How well do first-principles methods describe glaserite K3Na(SO4)2?

Density
- calculated, HSE: 2.64 g/cm³
- calculated, GGA-PBE: 2.55 g/cm³
- calculated, GGA-PBEsol: 2.72 g/cm³
- calculated, r²SCAN: 2.73 g/cm³
- calculated, r2SCAN+rVV10: 2.8 g/cm³
- measured: 2.697 g/cm³ (glaserite)
- measured: 2.7 g/cm³ (glaserite (aphthitalite))
- measured: 2.65 g/cm³ (glaserite)
- measured: 2.66 g/cm³ (aphthitalite)

Lattice constant c
- calculated, r²SCAN: 7.289 Å
- calculated, GGA-PBEsol: 7.293 Å
- measured: 7.33 Å (aphthitalite)

Volume
- calculated, MACE-MPA-0 (machine-learned potential): 15.61 Å³/atom
- calculated, SevenNet-0+D3(BJ) (machine-learned potential): 14.61 Å³/atom
- calculated, GGA-PBE: 15.09 Å³/atom
- calculated, LAK: 14.07 Å³/atom
- calculated, r2SCAN+rVV10: 14.08 Å³/atom
- calculated, PET-OMAD-S (machine-learned potential): 14.57 Å³/atom
- calculated, HSE: 14.93 Å³/atom
- calculated, r²SCAN: 14.45 Å³/atom
- calculated, PET-MAD-S 1.6 (machine-learned potential): 14.42 Å³/atom
- calculated, GGA-PBEsol: 14.5 Å³/atom
- calculated, optB88-vdW: 14.4 Å³/atom
- measured: 14.59 Å³/atom (diffraction)

Lattice constant a
- calculated, GGA-PBEsol: 5.668 Å
- calculated, r²SCAN: 5.662 Å
- measured: 5.68 Å (glaserite)
- measured: 5.635 Å (single crystal, 90 K, single-crystal X-ray diffraction)
- measured: 5.66 Å (aphthitalite)
- measured: 5.67 Å